First-principles data

compound & symmetry & case & experimental value & theory & remark & result \\
\hline
N2 Ta1 W1 & No. 25 & - & - & PBE & - & density of states within about 0.4 eV of the Fermi energy 0.386 states/eV per atom \\
CaF2-type CoSi$_{2}$(110) surface & - & 9.4 Å film & CoSi2 (Fm-3m): work function = 4.77 eV (photoemission in ultrahigh vacuum) & PBE & - & work function Φ 4.89 eV \\
Ge1 Si3 Ti2 & No. 13 & - & - & r²SCAN & - & density of states within about 0.4 eV of the Fermi energy 0.328 states/eV per atom \\
N2 V1 W1 & No. 25 & - & - & PBE & - & density of states within about 0.4 eV of the Fermi energy 0.464 states/eV per atom; shear modulus (VRH average) 225.1 GPa; isotropic Young's modulus in the Voigt–Reuss–Hill (VRH) scheme 555.6 GPa; ν$_{VRH}$ 0.234 \\
Sc3InN4 & I4/mmm & Hg substituting for In, 1 in 4 & - & PBEsol & - & lattice parameter a 4.506 angstrom; c-axis lattice parameter 9.125 angstrom; average of the 6 shortest interatomic distances from the doping site 2.351 angstrom; atomic volume change ΔΩ/Ω$_{0}$ 0.502 % \\
Co1 Cu1 Sn2(11$\bar{2}$0) surface & No. 164 & 8.0 Å film & - & PET-OMat-S (machine-learned potential) & - & surface energy per unit area 1.06 J m-2 \\
Nb2 Se3(010) surface & No. 11 & 5.2 Å film & - & r2SCAN+D3(BJ)-ATM & - & electron affinity χ 4.48 eV \\
Li2 Nb1 O6 Ta1 & No. 146 & zinc substitutional on lithium (site 1 of 2), 1 in 8 & - & PBE & - & calculated widest DOS gap near the Fermi level E$_{F}$ 3.151 eV; calculated ε(lowest unoccupied) − ε(highest occupied) 0.000 eV \\
Cr1 O4 Ta1(110) surface & No. 109 & 9.3 Å film & - & PBEsol & - & electron affinity χ 5.22 eV \\
Se2 Sn1 & No. 122 & - & Se2 Sn1 (P-3m1): volume = 25.73 Å³/atom (diffraction) & PET-OMat-S (machine-learned potential) & doubtful: it relaxed to a cell whose proportions differ from the given one's by over 8% & atomic volume 34.5 Å3/atom \\
Nb1 Si4 Ti1 & No. 22 & - & - & r2SCAN+SOC & doubtful: it includes the strain energy of another functional's geometry & ΔH$_{f}$ -0.53 eV atom⁻¹ \\
Ta1 W5(100) surface & No. 10 & 10.9 Å film & - & EAM (force field) & - & surface energy per unit area 3.18 J m-2 \\
Hf1 N2 Ta1 & No. 187 & phosphorus substitutional on nitrogen, 1 in 18 & - & PBEsol & - & density of states within about 0.4 eV of the Fermi energy 0.342 states/eV per atom \\
Cu1 In1 S1 Se1(11$\bar{2}$0) surface & No. 156 & 4.0 Å film & bulk Cu1 In1 S1 Se1 (alloy, I-42d): band gap = 1.2 eV & PBE & - & calculated minimum direct energy gap 1.082 eV \\
Cd3 Te4 Zn1 & No. 215 & - & - & B3LYP & doubtful: it includes the strain energy of another functional's geometry & mixing energy relative to CdTe and ZnTe in the F$\bar{4}$3m structure 7.092 meV atom⁻¹ \\
ullmannite-type PdSbS & No. 198 & germanium substitutional on antimony, 1 in 8 & - & r²SCAN & doubtful & density of states within about 0.4 eV of the Fermi energy 0.384 states/eV per atom \\